How well do first-principles methods describe CrF5 (Pbcm)?

Formation energy. Calculations give -2.336 eV/atom with rVV10, -2.438 eV/atom with r²SCAN+rVV10 and -2.287 eV/atom with r²SCAN+U+rVV10. Measurements give -1244 kJ/mol, or -2.149 eV per atom (formation enthalpy, give or take 0.021, at 298 K, from gas-phase and heterogeneous equilibria).